crystal  space group  case  method  remark  result  measured
monoclinic Cl4 F2 K2 Si1  C2/m, no. 12  -  PBEsol  doubtful  hole effective mass m_h* harmonically averaged over directions 1.412 m_e  -
trigonal I6 In1 Pb1 Sc1  P312, no. 149  -  HSE06  -  E_f -1.08 eV/atom  -
wurtzite zinc(II) oxide  P6₃mc, no. 186  -2% biaxial strain in the (10-10) plane  PBEsol+U  -  V/N 10.4 Å^3/atom  unstrained ZnO (P63mc): volume = 11.80 Å³/atom (diffraction)
rhombohedral La1 Nb1 O6 Sr2  R3̄, no. 148  on the lattice of Ba2LaNbO6  r2SCAN  -  ε_s 80.2  unstrained Sr(La0.5Nb0.5)O3 (alloy): static permittivity = 37 (ceramic, microwave frequency)
orthorhombic Au3 Ca2 Si1  Pmm2, no. 25  -  PBEsol  -  E_f -0.68 eV/atom  -
cubic As1 In4 P3  Pm3̄m, no. 221  -1% uniaxial strain along [110]  r2SCAN  -  ρ 6.130 g/cm^3; average nearest-neighbour interatomic distance 2.766 angstrom; shortest In nearest-neighbour distance 2.766 angstrom; longest In–X distance (X = first-shell neighbor) 2.776 angstrom; mean lateral strain ε_lat 0.311 %  -
hexagonal C1 Ge1 Pb2  P6₃mc, no. 186  -  PBEsol  -  elastic stiffness constant C33 102.1 GPa; elastic stiffness constant C44 16.64 GPa; Poisson's ratio from the Hill-averaged bulk and shear moduli 0.354; polycrystalline longitudinal elastic wave velocity v_l 3.103 km/s; isotropic aggregate V_S 1.474 km/s; Debye temperature (elastic) 169.7 K  -
Pb2Zn2SeSTe2  Pm  -  DD-RSH-CAM+SOC  -  calculated smallest direct gap 1.520 eV  -
Sn2SSe2Te  P3m1  -  LDA  -  V/N 24.8 Å^3/atom  -
monoclinic Be2 Br6 Cs1 K1  Cm, no. 8  -  HSE06  -  calculated band gap E_g 5.53 eV  -
cubic Mg1 O4 Zn3  P4̄3m, no. 215  -  HSE06  -  calculated smallest direct gap 2.910 eV  Mg1 O4 Zn3 (alloy, P63mc): band gap = 3.83 eV (film, optical absorption)
tetragonal Br4 I2 K2 Li1 Sc1  I4/m, no. 87  -  r2SCAN50  -  calculated band gap E_g 7.11 eV  -
AlB2-type zirconium diboride  -  -  GAM  -  V/N 9.7 Å^3/atom  volume = 10.18 Å³/atom (diffraction)
rhombohedral Cs1 K1 Se1  R3̄m, no. 166  -  PET-OMat-S (machine-learned potential)  -  V/N 45.2 Å^3/atom  -
tetragonal Al1 C1 Sc2 Zr1  P4/mmm, no. 123  -  rev-vdW-DF2  -  DOS within ~0.2 eV of E_F 0.398 states/eV per atom  -
rhombohedral Al1 B1 N2  R3m, no. 160  +3% biaxial strain in the (0001) plane  r2SCAN  -  strain energy 25.15 meV/atom; half-trace of the in-plane stress tensor (compression negative) 15.88 GPa  -
monoclinic As2 Ca1 O6  C2/m, no. 12  -  LDA  -  minimum optical phonon frequency ω_min at the Γ point (imaginary modes negative) -53.83 cm^-1  -
monoclinic C3 Ge4 Si2 Sn3  Cm, no. 8  -  PBEsol  -  bulk modulus B 94 GPa  -
Mg3Au2Cu  Cmmm  -  AM05  -  V/N 16.6 Å^3/atom  -
cubic Ca2 Pd1 Pt1  Fm3̄m, no. 225  -  LDA  -  DOS within ~0.2 eV of E_F 0.237 states/eV per atom; average band velocity magnitude at E_F 5.338 10⁵ m/s  -
trigonal Hf1 S2 Se2 Ti1  P3̄m1, no. 164  at 6 GPa  HSE06+D3(BJ)  -  DOS within ~0.2 eV of E_F 0.102 states/eV per atom  -
orthorhombic Ge2 La1 Mn2 N1  Cmmm, no. 65  +1% biaxial strain in the (001) plane  r2SCAN  -  magnetic moment 0.00 μB per atom  -
Ba4Y3LuO10  Cm  -3% biaxial strain in the (010) plane  PET-OMat-S (machine-learned potential)  -  strain energy 15.50 meV/atom; half-trace of the in-plane stress tensor (compression negative) -4.634 GPa  -
cubic H6 Mg2 Ru1  Fm3̄m, no. 225  -  LDA  -  CBM effective mass 0.70 m_e  -
orthorhombic Hg4 Se1 Te3  Amm2, no. 38  -  PBEsol  metallic, and in good metals electrons carry most of the heat; the lattice part leaves out scattering by electrons, so may be too high  minimum optical phonon frequency ω_min at the Γ point (imaginary modes negative) 15.34 cm^-1; average lattice thermal conductivity at room temperature 1.296 W/mK; orientation-averaged phonon thermal conductivity at room temperature for isotopically pure material 1.298 W/mK  -
rhombohedral Cd4 S5 Zn1  R3m, no. 160  -  PBEsol  -  calculated smallest direct gap 1.080 eV  -
rhombohedral Al6 Si5  R3̄c, no. 167  -  r2SCAN  -  minimum optical phonon frequency ω_min at the Γ point (imaginary modes negative) 72.60 cm^-1  -
Mo3Rh2Cu3  P-4m2  -  r2SCAN  -  ρ(300 K) 32.9 uOhm cm  -
NaTl3Br4  Cmmm  +1% uniaxial strain along [010]  r2SCAN  -  V/N 35.0 Å^3/atom  -
tetragonal Cu1 Hf1 Si2  P4/nmm, no. 129  -2.4% biaxial strain in the (001) plane  HSE06  -  minimum optical phonon frequency ω_min at the Γ point (imaginary modes negative) 110.2 cm^-1  -
tetragonal Ta7 Zr1  P4/mmm, no. 123  -  PET-OMat-S (machine-learned potential)  -  V/N 18.7 Å^3/atom  -
Nb5Mo  P4/mmm  -  PBEsol  -  bulk modulus B 196 GPa  -